Calculated properties

Measurements on CuAlO2 (R-3m) find a thermal conductivity of 3.5 W/(m K) (delafossite, 298 K, bulk material). We ran Boltzmann equation in PET-MAD, on a structure that the potential relaxed and DFT didn't on CuAlO2 (space group R-3m) (temperature: 300) and found that its average lattice thermal conductivity at room temperature from the Boltzmann transport equation with a machine-learned potential is 59.76 W m⁻¹ K⁻¹, its κ_ph at room temperature along the most thermally conductive direction, from the BTE using a machine learning potential (MLP) is 77.26 W m⁻¹ K⁻¹, its lowest directional lattice thermal conductivity at room temperature from the Boltzmann transport equation with a machine-learning interatomic potential is 51.00 W m⁻¹ K⁻¹, its lattice thermal conductivity anisotropy ratio κ_max/κ_min at room temperature (BTE, machine-learned potential) is 1.51, its average isotopically pure lattice thermal conductivity at room temperature (BTE, machine-learning potential) is 60.82 W m⁻¹ K⁻¹ and its mean ratio of phonon linewidth to phonon frequency at room temperature from the Boltzmann equation with MLIP force constants is 1.18 %.
We ran Boltzmann equation in PET-OMat, on a structure that the potential relaxed and DFT didn't on rhombohedral Bi6NpO12 (space group R-3) (temperature: 300) (remark: without scattering by spins) and found that its average lattice thermal conductivity at room temperature from the Boltzmann transport equation with a machine-learned potential is 1.36 W m⁻¹ K⁻¹, its κ_ph at room temperature along the most thermally conductive direction, from the BTE using a machine learning potential (MLP) is 1.65 W m⁻¹ K⁻¹, its lowest directional lattice thermal conductivity at room temperature from the Boltzmann transport equation with a machine-learning interatomic potential is 1.22 W m⁻¹ K⁻¹, its lattice thermal conductivity anisotropy ratio κ_max/κ_min at room temperature (BTE, machine-learned potential) is 1.35, its average isotopically pure lattice thermal conductivity at room temperature (BTE, machine-learning potential) is 1.37 W m⁻¹ K⁻¹ and its a-axis lattice thermal conductivity at room temperature (BTE, machine-learned potential) is 1.22 W m⁻¹ K⁻¹.
When tetragonal BaSrCl4 (space group I4_1/amd) (temperature: 300) is calculated with Boltzmann equation in PET-MAD, on a structure that the potential relaxed and DFT didn't, the average lattice thermal conductivity at room temperature from the Boltzmann transport equation with a machine-learned potential is 1.74 W m⁻¹ K⁻¹, the κ_ph at room temperature along the most thermally conductive direction, from the BTE using a machine learning potential (MLP) is 1.79 W m⁻¹ K⁻¹, the lowest directional lattice thermal conductivity at room temperature from the Boltzmann transport equation with a machine-learning interatomic potential is 1.65 W m⁻¹ K⁻¹, the lattice thermal conductivity anisotropy ratio κ_max/κ_min at room temperature (BTE, machine-learned potential) is 1.08, the average isotopically pure lattice thermal conductivity at room temperature (BTE, machine-learning potential) is 1.75 W m⁻¹ K⁻¹ and the mean ratio of phonon linewidth to phonon frequency at room temperature from the Boltzmann equation with MLIP force constants is 5.00 %.
When Ba3Ta4O12 (space group Im-3m) (temperature: 300) is calculated with Boltzmann equation in PET-MAD, on a structure that the potential relaxed and DFT didn't (remark: without scattering by electrons; metallic, and in good metals electrons carry most of the heat; the lattice part leaves out scattering by electrons, so may be too high), the average lattice thermal conductivity at room temperature from the Boltzmann transport equation with a machine-learned potential is 12.82 W m⁻¹ K⁻¹, the κ_ph at room temperature along the most thermally conductive direction, from the BTE using a machine learning potential (MLP) is 12.82 W m⁻¹ K⁻¹, the lowest directional lattice thermal conductivity at room temperature from the Boltzmann transport equation with a machine-learning interatomic potential is 12.82 W m⁻¹ K⁻¹, the lattice thermal conductivity anisotropy ratio κ_max/κ_min at room temperature (BTE, machine-learned potential) is 1.00, the average isotopically pure lattice thermal conductivity at room temperature (BTE, machine-learning potential) is 12.88 W m⁻¹ K⁻¹ and the a-axis lattice thermal conductivity at room temperature (BTE, machine-learned potential) is 12.82 W m⁻¹ K⁻¹.
As measured, Cu2ZnGeTe4 (I-4) has a thermal conductivity of 3.8 W/(m K) (295 K, less the electrons' part, lattice part). We ran Boltzmann equation in PET-MAD, on a structure that the potential relaxed and DFT didn't on Cu2ZnGeTe4 (space group I-4) (temperature: 300) and found that its average lattice thermal conductivity at room temperature from the Boltzmann transport equation with a machine-learned potential is 9.99 W m⁻¹ K⁻¹, its κ_ph at room temperature along the most thermally conductive direction, from the BTE using a machine learning potential (MLP) is 10.13 W m⁻¹ K⁻¹, its lowest directional lattice thermal conductivity at room temperature from the Boltzmann transport equation with a machine-learning interatomic potential is 9.72 W m⁻¹ K⁻¹, its lattice thermal conductivity anisotropy ratio κ_max/κ_min at room temperature (BTE, machine-learned potential) is 1.04, its average isotopically pure lattice thermal conductivity at room temperature (BTE, machine-learning potential) is 10.24 W m⁻¹ K⁻¹ and its mean ratio of phonon linewidth to phonon frequency at room temperature from the Boltzmann equation with MLIP force constants is 1.13 %.
When orthorhombic LiCrGeO4 (space group Imma) (temperature: 300) is calculated with Boltzmann equation in PET-OMat, on a structure that the potential relaxed and DFT didn't (remark: without scattering by spins), the average lattice thermal conductivity at room temperature from the Boltzmann transport equation with a machine-learned potential is 19.77 W m⁻¹ K⁻¹, the κ_ph at room temperature along the most thermally conductive direction, from the BTE using a machine learning potential (MLP) is 21.36 W m⁻¹ K⁻¹, the lowest directional lattice thermal conductivity at room temperature from the Boltzmann transport equation with a machine-learning interatomic potential is 17.72 W m⁻¹ K⁻¹, the lattice thermal conductivity anisotropy ratio κ_max/κ_min at room temperature (BTE, machine-learned potential) is 1.21, the average isotopically pure lattice thermal conductivity at room temperature (BTE, machine-learning potential) is 20.31 W m⁻¹ K⁻¹ and the a-axis lattice thermal conductivity at room temperature (BTE, machine-learned potential) is 21.36 W m⁻¹ K⁻¹.
When rhombohedral Sn3Te4 (space group R-3m) (temperature: 300) is calculated with Boltzmann equation in PET-MAD, on a structure that the potential relaxed and DFT didn't (remark: without scattering by electrons; metallic, and in good metals electrons carry most of the heat; the lattice part leaves out scattering by electrons, so may be too high), the average lattice thermal conductivity at room temperature from the Boltzmann transport equation with a machine-learned potential is 1.74 W m⁻¹ K⁻¹, the κ_ph at room temperature along the most thermally conductive direction, from the BTE using a machine learning potential (MLP) is 2.41 W m⁻¹ K⁻¹, the lowest directional lattice thermal conductivity at room temperature from the Boltzmann transport equation with a machine-learning interatomic potential is 0.39 W m⁻¹ K⁻¹, the lattice thermal conductivity anisotropy ratio κ_max/κ_min at room temperature (BTE, machine-learned potential) is 6.10, the average isotopically pure lattice thermal conductivity at room temperature (BTE, machine-learning potential) is 1.76 W m⁻¹ K⁻¹ and the a-axis lattice thermal conductivity at room temperature (BTE, machine-learned potential) is 2.41 W m⁻¹ K⁻¹.
We ran Boltzmann equation in PET-OMat, on a structure that the potential relaxed and DFT didn't on rhombohedral InF3 (space group R-3c) (temperature: 300) and found that its average lattice thermal conductivity at room temperature from the Boltzmann transport equation with a machine-learned potential is 3.69 W m⁻¹ K⁻¹, its κ_ph at room temperature along the most thermally conductive direction, from the BTE using a machine learning potential (MLP) is 4.94 W m⁻¹ K⁻¹, its lowest directional lattice thermal conductivity at room temperature from the Boltzmann transport equation with a machine-learning interatomic potential is 3.06 W m⁻¹ K⁻¹, its lattice thermal conductivity anisotropy ratio κ_max/κ_min at room temperature (BTE, machine-learned potential) is 1.61, its average isotopically pure lattice thermal conductivity at room temperature (BTE, machine-learning potential) is 3.69 W m⁻¹ K⁻¹ and its mean ratio of phonon linewidth to phonon frequency at room temperature from the Boltzmann equation with MLIP force constants is 4.67 %.
When orthorhombic TiGeO4 (space group Cmmm) (temperature: 300, grain: 20) is calculated with Boltzmann equation in PET-MAD, on a structure that the potential relaxed and DFT didn't, the average lattice thermal conductivity at room temperature from the Boltzmann transport equation with a machine-learned potential is 18.71 W m⁻¹ K⁻¹, the κ_ph at room temperature along the most thermally conductive direction, from the BTE using a machine learning potential (MLP) is 25.10 W m⁻¹ K⁻¹, the lowest directional lattice thermal conductivity at room temperature from the Boltzmann transport equation with a machine-learning interatomic potential is 14.48 W m⁻¹ K⁻¹, the lattice thermal conductivity anisotropy ratio κ_max/κ_min at room temperature (BTE, machine-learned potential) is 1.73, the average isotopically pure lattice thermal conductivity at room temperature (BTE, machine-learning potential) is 19.00 W m⁻¹ K⁻¹ and the mean ratio of phonon linewidth to phonon frequency at room temperature from the Boltzmann equation with MLIP force constants is 2.49 %.
In experiments on Sc2O3 (Ia-3), the thermal conductivity is 17 W/(m K) (polycrystal, 300 K). We ran Boltzmann equation in PET-MAD, on a structure that the potential relaxed and DFT didn't on cubic Sc2O3 (space group Ia-3) (temperature: 300) and found that its average lattice thermal conductivity at room temperature from the Boltzmann transport equation with a machine-learned potential is 12.63 W m⁻¹ K⁻¹, its κ_ph at room temperature along the most thermally conductive direction, from the BTE using a machine learning potential (MLP) is 12.63 W m⁻¹ K⁻¹, its lowest directional lattice thermal conductivity at room temperature from the Boltzmann transport equation with a machine-learning interatomic potential is 12.63 W m⁻¹ K⁻¹, its lattice thermal conductivity anisotropy ratio κ_max/κ_min at room temperature (BTE, machine-learned potential) is 1.00, its average isotopically pure lattice thermal conductivity at room temperature (BTE, machine-learning potential) is 12.64 W m⁻¹ K⁻¹ and its mean ratio of phonon linewidth to phonon frequency at room temperature from the Boltzmann equation with MLIP force constants is 1.30 %.
When tetragonal In2GeS (space group I-42d) (temperature: 300) is calculated with Boltzmann equation in PET-OMAD, on a structure that the potential relaxed and DFT didn't, the average lattice thermal conductivity at room temperature from the Boltzmann transport equation with a machine-learned potential is 5.10 W m⁻¹ K⁻¹, the κ_ph at room temperature along the most thermally conductive direction, from the BTE using a machine learning potential (MLP) is 5.35 W m⁻¹ K⁻¹, the lowest directional lattice thermal conductivity at room temperature from the Boltzmann transport equation with a machine-learning interatomic potential is 4.60 W m⁻¹ K⁻¹, the lattice thermal conductivity anisotropy ratio κ_max/κ_min at room temperature (BTE, machine-learned potential) is 1.16, the average isotopically pure lattice thermal conductivity at room temperature (BTE, machine-learning potential) is 5.14 W m⁻¹ K⁻¹ and the mean ratio of phonon linewidth to phonon frequency at room temperature from the Boltzmann equation with MLIP force constants is 1.15 %.
We ran Boltzmann equation in PET-MAD, on a structure that the potential relaxed and DFT didn't on MgInGaSe4 (space group I-4) (temperature: 300) and found that its average lattice thermal conductivity at room temperature from the Boltzmann transport equation with a machine-learned potential is 5.81 W m⁻¹ K⁻¹, its κ_ph at room temperature along the most thermally conductive direction, from the BTE using a machine learning potential (MLP) is 7.32 W m⁻¹ K⁻¹, its lowest directional lattice thermal conductivity at room temperature from the Boltzmann transport equation with a machine-learning interatomic potential is 5.05 W m⁻¹ K⁻¹, its lattice thermal conductivity anisotropy ratio κ_max/κ_min at room temperature (BTE, machine-learned potential) is 1.45, its average isotopically pure lattice thermal conductivity at room temperature (BTE, machine-learning potential) is 5.93 W m⁻¹ K⁻¹ and its mean ratio of phonon linewidth to phonon frequency at room temperature from the Boltzmann equation with MLIP force constants is 0.90 %.